Calculated properties

- galena (lead sulphide) in Fm-3m, No. 225, using the r2SCAN-rVV10 relaxed structure: r2SCAN+rVV10 with independent particles and HSE06's gap electronic permittivity 13.7 [expt.: electronic permittivity = 18.4 (rock-salt)]
- barium manganese trioxide in P63mc, No. 186: BLYP electronic permittivity 5.44
- alpha-NbO2 in I41/a, on the r2SCAN structure: PBEsol (remark: on the structure from r²SCAN) electronic permittivity 13.6 [expt.: electronic permittivity = 7.2 (low-temperature phase (distorted rutile), in the basal plane, 298 K, IR reflectance oscillator fit)]
- monoclinic aluminium molybdate, crystal structure from r2SCAN with D4 dispersion: r2SCAN electronic permittivity 3.10
- orthorhombic perchlorate of potash: HSE06 electronic permittivity 2.07
- geikielite (magnesium titanium trioxide): LDA electronic permittivity 4.77
- B1 common salt: r2SCAN0 electronic permittivity 2.34 [expt.: electronic permittivity = 2.2]
- dolomite calcium magnesium dicarbonate in R-3, No. 148: HSEsol electronic permittivity 2.62
- YAG (yttrium aluminium garnet), structure relaxed at the r²SCAN level: PBEsol (remark: on the structure from r²SCAN) electronic permittivity 3.67 [expt.: electronic permittivity = 3.5 (garnet)]
- wurtzite ZnS in P63mc: HSE06+D3 electronic permittivity 5.11 [expt.: ZnS (F-43m): electronic permittivity = 5.13]
- Mn4Nb2O9 in P-3c1, No. 165: B3LYP electronic permittivity 4.68
- huanzalaite (magnesium wolframate): HSEsol electronic permittivity 3.94
- antifluorite dimagnesium silicide: HSE06 electronic permittivity 12.9 [expt.: electronic permittivity = 13.3]
- corundum-type Mg4Ta2O9: revPBE+D3 electronic permittivity 3.79
- chalcopyrite AGS: revPBE+D3 electronic permittivity 6.96 [expt.: electronic permittivity = 5.7 (optical reflectivity)]
- chromic oxide in R-3c, No. 167, r2SCAN+D3 geometry: HSE06 (remark: on the structure from r²SCAN+D3) electronic permittivity 5.27 [expt.: electronic permittivity = 6.5 (from n squared)]
- rhombohedral Bi2Te3 in R-3m: r2SCAN electronic permittivity 20.5 [expt.: electronic permittivity = 85 (in the basal plane)]
- rock-salt KBr in Fm-3m: revPBE electronic permittivity 2.36 [expt.: electronic permittivity = 2.33 (NaCl structure, square of refractive index)]
- cubic boron monoarsenide in F-43m, No. 216: BLYP electronic permittivity 9.78
- kyawthuite (BiSbO4) in C2/c: B3LYP electronic permittivity 4.64
- alpha-germanium(II) selenide, using the r2SCAN-rVV10 relaxed structure: HSE06 (remark: on the structure from r²SCAN+rVV10) electronic permittivity 12.3
- hexagonal perovskite Ba5Ta4O15: B3LYP electronic permittivity 4.12
- cryolite (trisodium hexafluoroaluminate): BLYP electronic permittivity 1.86
- monoclinic lanthanum dititanate, crystal structure from r2SCAN with D4 dispersion: r2SCAN electronic permittivity 5.18